Calculated properties

TaNb2S6 (Cm, #8)
functional: DFT-LDA
computed band gap: 0.00 eV

LiSnN (P63mc, #186)
functional: DFT (PBEsol)
remark: without LO-TO splitting
top optical phonon: 535 cm⁻¹

Cu4BP (P4/mmm)
functional: SCAN
computed band gap: 0.00 eV

Cd2MgS2Te (Imm2, #44)
functional: DFT (r2SCAN)
remark: doubtful
hole mass (harmonic mean over directions): 0.420 m_e

ordered SiTe1.5S0.5 (C2, #5)
functional: DFT (PBEsol)
longitudinal speed of sound in a polycrystal: 2.772 km/s
transverse speed of sound in a polycrystal: 1.637 km/s
elastic Debye temperature: 174.2 K

K2NaGaI4 (P2/m, #10)
functional: hybrid DFT (HSE06)
remark: doubtful
hole mass (harmonic mean over directions): 1.861 m_e

La3GaO (Pm-3m)
functional: DFT-LDA
volume: 23.5 Å³ per atom

MoNi6Al (P4/mmm, #123)
functional: DFT (PBEsol)
volume: 11.2 Å³ per atom

Cd2SnO4 (Pbam), +2.4% biaxial strain in the (100) plane
functional: DFT (r2SCAN)
remark: without LO-TO splitting
top optical phonon: 606 cm⁻¹

Ga2Al2BP5 (R3m)
functional: DFT (PBEsol)
bulk modulus: 93 GPa

Ba4PO (P2/m, #10)
functional: BEEF-vdW
energy of formation: -1.22 eV per atom

In5P2Bi3 (I-4m2)
functional: AM05
computed band gap: 0.00 eV

SnGe3 (P3m1), -2% uniaxial strain along [11-20]
functional: GFN1-xTB (tight binding)
volume: 25.9 Å³ per atom

Ca2CuN2 (I4/mmm, #139)
functional: DFT (PBEsol)
lowest optical phonon at the zone centre (negative if imaginary): 168.5 cm⁻¹
resistivity from phonons at 300 K (in the basal plane): 24.24 μΩ cm
resistivity from phonons at 300 K (along c): 30.13 μΩ cm
electron-phonon coupling constant λ: 0.182
electrons' mean free path at 300 K: 7.855 nm

ordered PbS0.25Se0.5Te0.25 (Cmmm, #65)
functional: DFT (PBEsol)
volume: 28.9 Å³ per atom

YSF (P-6m2)
functional: SevenNet-l3i5 (machine-learned potential)
volume: 16.9 Å³ per atom
experimental value: YSF (P63/mmc): volume 19.88 Å³/atom (diffraction)

MAX-phase V2GaC, +3.6% uniaxial strain along [11-20]
functional: PET-OMat-S (machine-learned potential)
energy relative to the unstrained cell: 11.45 meV/atom
uniaxial stress, positive in tension: 8.169 GPa

ZnTe (P63mc, #186)
functional: r²SCAN+D3(BJ)-ATM
remark: without LO-TO splitting
top optical phonon: 206 cm⁻¹
experimental value: ZnTe (F-43m): highest zone-centre phonon 176.8 cm⁻¹ (inelastic neutron scattering at room temperature)

Pd3Cu (Pmmm, #47)
functional: hybrid DFT (HSE06)
computed band gap: 0.00 eV

ScTe (P63/mmc, #194), at 1.5 GPa
functional: DFT (r2SCAN)
density of states within about 0.2 eV of the Fermi level: 0.572 states/eV per atom

Cd3Zn3S2Se4 (Cm, #8)
functional: GLLB-SC
computed smallest direct gap: 1.981 eV

chalcopyrite ZnSnN2, -0.5% biaxial strain in the (001) plane
functional: PET-MAD-S 1.6 (machine-learned potential)
energy relative to the unstrained cell: 0.345 meV/atom
mean in-plane stress, positive in tension: -0.827 GPa

ordered K1.5Rb0.5GeAs2 (Cm, #8), +2% uniaxial strain along [100], other dimensions held
functional: DFT (PBEsol)
energy relative to the unstrained cell: 1.381 meV/atom
uniaxial stress, positive in tension: 0.695 GPa

Ni5Pd3Ag2 (C2, #5)
functional: GAM
computed band gap: 0.00 eV

Sn3Ge8Pb (P3m1, #156), -1.5% biaxial strain in the (11-20) plane
functional: MACE-MPA-0 (machine-learned potential)
volume: 27.1 Å³ per atom

Pt6AgSb (Fm-3m, #225), on the lattice of Pt6CuSb
functional: hybrid DFT (HSE06)
lowest optical phonon at the zone centre (negative if imaginary): 23.37 cm⁻¹

Sc8In (I4/mmm, #139)
functional: DFT (r2SCAN)
remark: without LO-TO splitting
top optical phonon: 212 cm⁻¹

SnNb2GaSb2 (P-4m2, #115)
functional: DFT (r2SCAN)
volume: 20.4 Å³ per atom

InAl3As3Bi (P3m1, #156)
functional: PET-OMat-S (machine-learned potential)
lowest optical phonon at the zone centre (negative if imaginary): 33.62 cm⁻¹
mean lattice thermal conductivity at 300 K: 9.704 W/(m K)
lattice thermal conductivity across the c axis at 300 K: 11.68 W/(m K)
lattice thermal conductivity along the c axis at 300 K: 5.744 W/(m K)
mean lattice thermal conductivity at 300 K with a single isotope of each element: 9.706 W/(m K)

Pd2CuSn4 (R-3m, #166), at 2 GPa
functional: BEEF-vdW
volume: 21.6 Å³ per atom

Hf2C (R-3m, #166)
functional: DFT-LDA
computed band gap: 0.00 eV

ScNb2Al (P4/mmm, #123)
functional: optB88-vdW
remark: doubtful: the average over energy may be far from the value at the Fermi level itself, and can even change the other way
density of states within about 0.2 eV of the Fermi level: 0.770 states/eV per atom